Ba2ZrTiO6 (P4/mmm), at 16 GPa | DFT-HSE06 | calculated energy gap: 3.90 eV; vs experimental value: Ba2ZrTiO6 (alloy, Pm-3m) at ambient pressure: band gap = 3.3 eV (diffuse reflectance)
ordered InSb<sub>0.25</sub>P<sub>0.75</sub> (P-43m), on the lattice of In4SbAs3 | DFT-HSE06 | calculated energy gap: 0.55 eV